A15 Mo3Ge by DFT (r2SCAN) -> formation energy E_f of the most favorable swap defect between two different elements 2.91 eV
Na2MnO2 (C2/c) by hybrid DFT (HSE06) -> calculated electronic band gap 2.3 eV
barium tin phosphide (Ba3Sn2P4) (#14) by DFT (r2SCAN) -> enthalpy of formation -1.0 eV atom⁻¹
Sr-Pd-Bi compound Sr4PdBi8 (#25), (1 1 3) facet by DFT (r2SCAN) -> r²SCAN adsorption energy E_ads of molecularly adsorbed H2S -0.53 eV
PrSF (P4/nmm) by r2SCAN+rVV10 -> cell volume per atom 18 Å3/atom [measured: volume 18.06 Å³/atom (diffraction)]
Fe-Ni compound Fe5Ni3 (#123), (1 1 3) facet by DFT (r2SCAN) -> surface energy per unit area 2.5 J/m^2
calcium gallium phosphide (Ca3Ga2P4) (#15) by DFT (r2SCAN) -> net magnetization 0.0 μB per atom
L11 NiCu(01-12) surface (#166) by RPBE -> energy of oxygen adsorption with the revised Perdew–Burke–Ernzerhof (RPBE) functional 0.33 eV